With r2SCAN+U, we obtain for Al3CrO6 (#146) a bulk modulus of 250 GPa.
With r2SCAN, we obtain for NiPt3Si4 (#6) a shear modulus of 82 GPa and a Young's modulus of 215 GPa.
With r2SCAN, we obtain for CrMn4Co10Ga5 (#166) a density of 8.72 g/cm³, an energy above competing phases of 16 meV/atom, a cohesive energy of 4.08 eV/atom and a states at Fermi level of 0.50 per eV per atom.
Calculations on alpha-pentatantalum trisilicide with r2SCAN yield a density of 13.01 g/cm³, an energy above competing phases of 53 meV/atom, a cohesive energy of 7.34 eV/atom and a states at Fermi level of 0.42 per eV per atom. Measurements on it find a density of 13.3 g/cm³ (β, Si3W5 type).
Calculations on the (221) facet of Ca2BiO2(AsO4) (#36) with r2SCAN yield a surface energy of 0.76 J/m².
With r2SCAN+rVV10, we obtain for Li3Cd8 (#166) a ratio of the second-greatest to the greatest of the three principal plasma energies of 1, a share of sunlight that a flat surface absorbs of 24 %, a transmittance of daylight through a film 10 nm thick of 15 %, a plasmonic quality −ε1/ε2 at 633 nm of 0.38, a reflectance at 633 nm of 67 % and a contrast of the reflectance between polarisations at 633 nm of 0 points.
With r2SCAN+U, quasi-harmonic to first order, we obtain for Ni2IO6 (#5) a mean linear thermal expansion at 300 K by r2SCAN+U of 8.8 10⁻⁶/K, a mean linear thermal expansion from 300 to 1000 K by r2SCAN+U of 10.4 10⁻⁶/K, a mean Grüneisen parameter at 300 K by r2SCAN+U of 1.24 and a thermal pressure coefficient at 300 K by r2SCAN+U of 3.51 MPa/K.
Calculations on Y4MnTe7 (Cm) with r2SCAN yield a depth of absorption at 30.4 nm by TDDFT of 29.2 nm, a depth of absorption at 58.4 nm by TDDFT of 57.4 nm, a reflectance at 30.4 nm by TDDFT of 0.37 % and a reflectance at 58.4 nm by TDDFT of 1.7 %.
Calculations on Ti3H4 (#227) with r2SCAN yield a bulk modulus of 134 GPa.
Calculations on ordered Mg0.25Zn0.75O (#215) (temperature: 300, mass of: Mg, mass: 112.4) with Boltzmann equation in the hybrid HSE06, with Mg's mass set to 112.4 yield a share of the lattice thermal conductivity that is tunnelling between modes at 300 K by the Boltzmann equation in HSE06, with one element's mass changed of 1.00 %, a share of the heat-carrying phonons' scattering that is by four-phonon collisions at 300 K by the Boltzmann equation in HSE06, with one element's mass changed of 7.8 %, a free path beyond which half of the heat is carried at 300 K by the Boltzmann equation in HSE06, with one element's mass changed of 138.5 nm, a lattice thermal conductivity along a at 300 K by the Boltzmann equation in HSE06, with one element's mass changed of 43.88 W/(m K), a lattice thermal conductivity along b at 300 K by the Boltzmann equation in HSE06, with one element's mass changed of 43.88 W/(m K) and a lattice thermal conductivity along c at 300 K by the Boltzmann equation in HSE06, with one element's mass changed of 43.88 W/(m K).
With r2SCAN+rVV10, we obtain for LiRuIn2 (#225) a volume of 16.7 Å³ per atom. Measurements on LiRuIn2 (Fm-3m) find a volume of 16.69 Å³/atom (diffraction).
Calculations on the (311) surface of SrLa2O4 (Fd-3m) with r2SCAN (remark: perhaps lowered by a distortion) yield a surface energy of 0.91 J/m².
With PBEsol, we obtain for Ca2YO3 (#71) a resistivity at 300 K of 18.6 μΩ cm.
Calculations on Rb4SnO4 (P-1) with r2SCAN yield an energy of formation of -1.62 eV per atom.
Calculations on CaCd2O3 (Cmcm) (temperature: 300) with HSE06 yield a lattice thermal conductivity in its best direction at 300 K by the Boltzmann equation in HSE06 of 17.52 W/(m K), a mean lattice thermal conductivity with one isotope of each element at 300 K by the Boltzmann equation in HSE06 of 11.48 W/(m K), a share of the heat-carrying phonons' scattering that is by four-phonon collisions at 300 K by the Boltzmann equation in HSE06 of 10.5 %, a free path beyond which half of the heat is carried at 300 K by the Boltzmann equation in HSE06 of 124.3 nm, a lattice thermal conductivity along a at 300 K by the Boltzmann equation in HSE06 of 8.45 W/(m K) and a lattice thermal conductivity along b at 300 K by the Boltzmann equation in HSE06 of 8.03 W/(m K).
Calculations on the (10-11) surface of LiCo6Ge6 (P6/mmm) with r2SCAN yield a surface energy of 1.50 J/m².
With r2SCAN+rVV10, we obtain for NaErTi2O6 (#31) a volume of 10.8 Å³ per atom.
Calculations on FeGa2Al6 (P-62m) with r2SCAN yield an energy of formation of -0.05 eV per atom.
With DD-r2SCANH with spin-orbit coupling, we obtain for 2H-WS2 (P63/mmc) an excess of the least direct gap over the band gap by DD-r2SCANH of 0.57 eV.
Calculations on the scheelite strontium tungstate(001) surface (#88) with r2SCAN yield an ionization potential of 7.51 eV.
With r2SCAN, we obtain for La3SnTe2 (C2/c) a least plasma energy over polarisations of 3.04 eV, a ratio of the second-greatest to the greatest of the three principal plasma energies of 1, a share of sunlight that a flat surface absorbs of 64 %, a transmittance of daylight through a film 10 nm thick of 43 %, a plasmonic quality −ε1/ε2 at 633 nm of 0.00 and a reflectance at 633 nm of 35 %.
With r2SCAN, we obtain for Ho5SiS5 (C2/m) a shear modulus of 52 GPa and a Young's modulus of 128 GPa.
Calculations on K3AsSe3 (#198) with r2SCAN's bands fitted to HSE06's (with spin-orbit coupling) yield a band gap of the bands used, in HSE06 with spin-orbit coupling of 2.92 eV.
With r2SCAN+rVV10, we obtain for 2H-LiTaS2 (P63/mmc) an energy of formation of -1.47 eV per atom.
Calculations on the SrCdBiH(102) surface (#129) with r2SCAN+rVV10 yield a surface energy of 0.51 J/m².
With r2SCAN, we obtain for NaCa3RuO6 (#167) a shear modulus of 63 GPa and a Young's modulus of 159 GPa.
Calculations on Sr4CdO5 (#87) with r2SCAN yield a bulk modulus of 100 GPa.
With r2SCAN, we obtain for ordered CdSe0.25S0.75 (#215) an electronic permittivity by r2SCAN of 5.74.
With PBEsol, we obtain for CsPd2O3 (#166) (temperature: 300, grain: 20) a lattice thermal conductivity along c at 300 K by the Boltzmann equation in PBEsol of 1.55 W/(m K).
Calculations on alpha-quartz germanium dioxide with HSE06 yield a volume of 14.1 Å³ per atom. In experiments on it, the volume is 13.53 Å³/atom (diffraction).
Calculations on MoSi2-type Ti2Zn with rev-vdW-DF2 yield a density of 5.58 g/cm³, an energy above competing phases of 4 meV/atom and a states at Fermi level of 1.09 per eV per atom.
Calculations on AgMg2InS4 (#121) with HSE06 yield a volume of 23.7 Å³ per atom.